DFT results

Crystal; Symmetry; System; Functional; Remark; Volume per atom [Å^3/atom]; observed
TiTaRuAl5; P4/mmm; -; SevenNet-l3i5 (machine-learned potential); -; 15.4; -
Cu3SeS; R3; -; DFT-PBEsol; -; 15.3; -
Ca2Cu4Te3Se; Cm; -; HISS; -; 23.2; -
La2PtPb3; Imm2; -; DFT-HSE06; -; 30.1; -
Na3HF2; Immm; +0.8% uniaxial strain along [001]; SevenNet-0 (machine-learned potential); -; 13.3; -
Cd5S2Se2Te; R3m; -; DFT-HSE06; -; 22.8; -
WO3; Pbcn; at 12 GPa; SevenNet-0 (machine-learned potential); -; 12.2; WO3 (P21/c) at ambient pressure: volume = 13.22 Å³/atom (diffraction)
Cs2ClBr; P4/mmm; -; DFT (LDA); -; 40.9; -
Nb3Ge5As; C2; -; r2SCAN+SOC; -; 16.2; -
orthorhombic LaTaO4; -; -2.4% biaxial strain in the (010) plane; DFT-PBEsol; -; 13.2; unstrained LaTaO4 (Cmc21): volume = 13.63 Å³/atom (diffraction)
ZrSe2; R-3m; +0.75% biaxial strain in the (0001) plane; BEEF-vdW; -; 28.8; -
ZrSn3Se8; P2/m; -; rVV10; -; 26.8; -
Cs3CuF6; P-1; at 4 GPa; DFT-PBEsol; -; 18.3; -
Ta2NbV3Mn6; Cmmm; +1% biaxial strain in the (010) plane; DFT-HSE06; -; 13.0; -
HfSe; I41md; -; MS-B86bl; -; 19.1; -
SrCrF6; P312; -; DFT-r2SCAN; -; 15.5; SrCrF6 (R-3m): volume = 12.52 Å³/atom (diffraction)
HfZr4S3Se7; P3m1; -; CHGNet 0.3.0+D3(BJ) (machine-learned potential); -; 23.8; -
ordered VGe0.75Sn0.25; R3m; -; r2SCAN+SOC; -; 18.1; -
In4GaBAs6; C222; -; PET-OMat-S (machine-learned potential); -; 25.5; -
Zr2Se; P6_3/mmc; -; GFN1-xTB (tight binding); doubtful: it relaxed to a cell whose proportions differ from the given one's by over 8%; 26.7; Zr2Se (Pnnm): volume = 19.98 Å³/atom (diffraction)
IrAl6Si2; P-62m; -; MS-B86bl; -; 16.1; -
Zr2Pt2GaSb; I-42d; at 4 GPa; DFT-HSE06; -; 20.0; -
BaAu4ZnIn; I-4m2; -; SevenNet-l3i5 (machine-learned potential); -; 22.1; -
Cu2GeTe3; Imm2; -2.25% uniaxial strain along [001]; DFT-HSE06; -; 26.9; -